Computed values

* CaLu₂Te₆Zr (C2/m): r²SCAN+rVV10 volume per atom 33.3 A^3/atom
* CuInTe₂ (I4̄2d): DFT (r2SCAN) volume per atom 30.3 A^3/atom; vs measured: volume 29.33 Å³/atom (diffraction)
* Cd₁₁InPTe₁₅Zn₄ (Cm): HSEsol volume per atom 31.8 A^3/atom
* MgPt₂ (P3̄m1): r²SCAN+rVV10 volume per atom 15.2 A^3/atom
* RbS₃Sb (Pca2₁): r²SCAN+rVV10 volume per atom 29.3 A^3/atom
* LiPt₃Si₆ (Immm): DFT (r2SCAN) volume per atom 15.1 A^3/atom
* O₇Rb₂Ti₂Zr (P2₁/m): DFT (r2SCAN) volume per atom 14.9 A^3/atom
* O₃SrTi (Ima2): DFT (r2SCAN) volume per atom 11.9 A^3/atom; vs measured: O3SrTi (Pm-3m): volume 11.85 Å³/atom (diffraction)
* BaCsGe₄Sr₂ (Pmmn): DFT (r2SCAN) volume per atom 32.5 A^3/atom
* Se₂Te (C2): r²SCAN+rVV10 volume per atom 28.8 A^3/atom
* As₈Hf₄O₂₇ (P2₁): DFT (r2SCAN) volume per atom 15.8 A^3/atom
* AlGe₈ (C2/m): DFT (r2SCAN) volume per atom 22.7 A^3/atom
* CuAl31As31At (R3m): r²SCANh volume per atom 23.0 A^3/atom
* LaHfN2 (P63/mmc): DFT (r2SCAN) volume per atom 14.6 A^3/atom
* As₃O₁₂RbTh₂ (C2/c): DFT (PBEsol) volume per atom 14.6 A^3/atom
* X1-Lu₂O₅Si: r²SCAN+rVV10 volume per atom 12.0 A^3/atom; vs measured: volume 12.04 Å³/atom (diffraction)
* C₆Ge₄MgNb₇Ti (Pm): DFT (r2SCAN) volume per atom 14.5 A^3/atom
* CoSn-type PtTl: r²SCAN+rVV10 volume per atom 21.5 A^3/atom
* CsPt₅SnTe₂ (Cmmm): DFT (PBEsol) volume per atom 23.0 A^3/atom
* Ba₄CaH₁₂Mg (P3̄m1): PBE0 volume per atom 15.0 A^3/atom
* AgPt₂ (P3̄m1): r²SCAN+D4 volume per atom 15.6 A^3/atom
* AlHf₂ (P6₃/mmc): DFT (r2SCAN) volume per atom 19.7 A^3/atom
* As₇GePt₄ (R3): DFT (r2SCAN) volume per atom 18.2 A^3/atom
* Ga₃O₁₄Sn₂Sr₃Ta (P321): hybrid DFT (HSE06) volume per atom 14.3 A^3/atom
* B₃Be₂Cu₃Te₈ (P222₁): r²SCAN+rVV10 volume per atom 21.7 A^3/atom
* Al₂Ge₂Hf (P3̄m1): DFT (r2SCAN) volume per atom 18.7 A^3/atom
* Ge₁₁LiMn₁₁O₃₆S (P1): hybrid DFT (HSE06) volume per atom 12.2 A^3/atom
* AsIn₁₅LiO₄₈Y₁₅ (P1): hybrid DFT (HSE06) volume per atom 12.7 A^3/atom
* Ag₂RbS₄V (Ama2): r²SCAN+rVV10 volume per atom 25.4 A^3/atom
* Ba₂O₈Ti₃ (Pba2), no spin: r²SCAN+U volume per atom 16.8 A^3/atom
* HgSe (P1), no spin: r²SCAN+rVV10 volume per atom 29.6 A^3/atom; vs measured: HgSe (F-43m): volume 28.07 Å³/atom (diffraction)
* Al₂Cu₂HgTe₅ (C222): r²SCAN+rVV10 volume per atom 28.4 A^3/atom